DFT (r2SCAN) gives Y₃NiPd₂Al₃ in P-6, hexagonal an atomic volume of 19.3 Å³ per atom. rigid-ion Morse (force field) predicts that brookite TiO₂ in Pbca, orthorhombic has an atomic volume of 10.8 Å³ per atom. In the lab, TiO2 (Pbca) shows a volume of 10.72 Å³/atom (diffraction). r²SCAN+D3(BJ) gives ordered In₀.₅Ga₀.₂₅Sc₀.₂₅N in I-4, tetragonal an atomic volume of 14.0 Å³ per atom. revPBE predicts that tetragonal perovskite SrZrO₃ has an atomic volume of 14.4 Å³ per atom. When SrZrO3 (Pnma) is measured, the volume is 13.79 Å³/atom (diffraction). DFT (PBEsol) gives ordered SrHf₀.₅Ti₀.₅O₃ in I4/m, tetragonal an atomic volume of 12.6 Å³ per atom. MACE-MPA-0 (machine-learned potential) predicts that LuScSiGeO₇ in P1, triclinic has an atomic volume of 12.7 Å³ per atom. MACE-MPA-0 (machine-learned potential) predicts that Ge5Si3C2 in R3m has an atomic volume of 17.7 Å³ per atom. DFT (r2SCAN) gives ordered PbTe₀.₇₅S₀.₂₅ in Pm-3m, cubic an atomic volume of 32.9 Å³ per atom. PET-OMat-S (machine-learned potential) gives Ta2TiC3 in C2/m an atomic volume of 10.9 Å³ per atom. DFT (r2SCAN) predicts that B3 AlAs has an atomic volume of 22.9 Å³ per atom. As measured, AlAs (F-43m) has a volume of 22.67 Å³/atom (diffraction). DFT (PBE) predicts that calcite-type ZnCO₃ has an atomic volume of 9.7 Å³ per atom. Experiment gives ZnCO3 (R-3c) a volume of 9.39 Å³/atom (diffraction). DFT (PBEsol) gives NaLiSr6Ir2O12 in R32 an atomic volume of 13.6 Å³ per atom. Stillinger-Weber (force field) predicts that Zn₆SeTe₅ in C2, monoclinic has an atomic volume of 27.4 Å³ per atom. PBE+D3 gives Ga2TeSe in P3m1 an atomic volume of 28.2 Å³ per atom. DFT (PBE) predicts that Cu2Al3 in R-3m has an atomic volume of 14.4 Å³ per atom. DFT (PBEsol) predicts that KNaTe in F-43m, cubic has an atomic volume of 38.3 Å³ per atom. In experiments on KNaTe (Pnma), the volume is 33.78 Å³/atom (diffraction). DFT (PBEsol) predicts that cubic BaZrO₃ in Pm-3m, cubic has an atomic volume of 14.6 Å³ per atom. Experimentally, it has a volume of 14.73 Å³/atom (diffraction). DFT (LDA) predicts that MoVS₄ in Pmma, orthorhombic has an atomic volume of 16.3 Å³ per atom. DFT (PBEsol) gives YAlN₂ in P3m1, trigonal an atomic volume of 14.0 Å³ per atom. DFT (PBE) predicts that ordered Sc₀.₅Al₀.₅N in P4/mmm, tetragonal has an atomic volume of 10.2 Å³ per atom. DFT (PBEsol) gives Na₄AgAu₃Te₂Se₂ in Fmm2, orthorhombic an atomic volume of 22.8 Å³ per atom. DFT (PBEsol) gives Pd₅Au₃ in I4/mmm, tetragonal an atomic volume of 15.4 Å³ per atom. DFT (PBEsol) predicts that theta-Al₂Cu has an atomic volume of 14.5 Å³ per atom. In the lab, it shows a volume of 14.96 Å³/atom (diffraction). r²SCAN+D3(BJ) gives ordered Sc₀.₅In₀.₅N in R-3m, rhombohedral an atomic volume of 11.9 Å³ per atom.